ScPb₂NbO₆ (#25), -3% biaxial strain parallel to (010) by MACE-MPA-0 (machine-learned potential) => mean atomic volume 13.9 Å³ per atom
BaScO2I (Cmcm) by DFT (PBEsol) => electron effective mass 0.51 m_0
Na₃AsTe₄ (#114) by SevenNet-l3i5 (machine-learned potential) (remark: without LO-TO splitting) => highest-frequency Γ mode without LO–TO splitting 219 1/cm
CdZnS₂ (#166) by DFT-LDA => mean atomic volume 17.4 Å³ per atom
MoVTe₂Se₂ (#156) by DFT-LDA => N(E) within ~0.2 eV of E_F 0.440 states/eV per atom, spin polarization near the Fermi level -17.13 %, maximum site-projected spin moment 0.557 Bohr magnetons
GeSi₃O₈ (#12), -1% biaxial strain parallel to (010) by DFT (PBE) => mean atomic volume 8.3 Å³ per atom
indium arsenide, uniaxially strained by -2% along [001] by PET-OMAD-S (machine-learned potential) => mean atomic volume 28.1 Å³ per atom; vs experiment: unstrained InAs (F-43m): volume 27.79 Å³/atom (diffraction)
rock-salt ZrN (Fm-3m), +2.4% biaxial strain in the (001) plane by PET-OMAD-S (machine-learned potential) => lowest ω_opt(Γ) (< 0 if imaginary) 436.0 1/cm
SnBiSbTe₄ (#119) by DFT-LDA => mean atomic volume 33.2 Å³ per atom
TiYTa₂O₈ (#5) by DFT (PBE) => mean atomic volume 11.7 Å³ per atom
RbVFeO₆ (#74) by DFT-LDA => maximum site-projected spin moment 1.632 Bohr magnetons
Mg₂Cl₃Br (#156) by PET-OMat-S+D3(BJ) (machine-learned potential) => E_form -2.05 eV atom⁻¹
V₂WRe (#225) by PET-OMat-S (machine-learned potential) => v_L (polycrystal) 5.356 km/s, speed of sound (shear waves, polycrystal) 2.696 km/s, Debye temperature from elastic wave velocities 370.7 K
Ti₂NbPt (#225) by r2SCAN meta-GGA => E_form -0.58 eV atom⁻¹
In2GaAs3 (P3m1) by DFT (PBEsol) => E_form -0.21 eV atom⁻¹
CrNiAs (#189), -2.4% biaxial strain parallel to (0001) by DFT (PBE) => out-of-plane strain ε_⊥ for the (0001) orientation 2.348 %